DFT results

According to r2SCAN+rVV10, KSnON in P3m1 has a mean atomic volume of 16.8 Å³ per atom.
At the r2SCAN+rVV10 level, K₃Sb₂Cl₉ in P321 shows a mean atomic volume of 30.8 Å³ per atom.
At the r2SCAN level, CoFeO₅As in C2/c shows a mean atomic volume of 11.8 Å³ per atom.
At the r2SCAN level, AlAgMg in Cmcm shows a mean atomic volume of 18.0 Å³ per atom.
At the r2SCAN+D4 level, Al₂Hg₅Br₈ in P1̄ shows a mean atomic volume of 31.0 Å³ per atom.
According to HSE06, ordered Sr₀.₂Ca₀.₈O in R3̄m has a mean atomic volume of 14.4 Å³ per atom.
According to PBE, ZnTa₅B₂ in I4/mcm has a mean atomic volume of 14.4 Å³ per atom.
According to r2SCAN, Fe₅Si₃ in Cmcm has a mean atomic volume of 11.4 Å³ per atom. Measurements on Fe5Si3 (P63/mcm) find a volume of 11.58 Å³/atom (diffraction).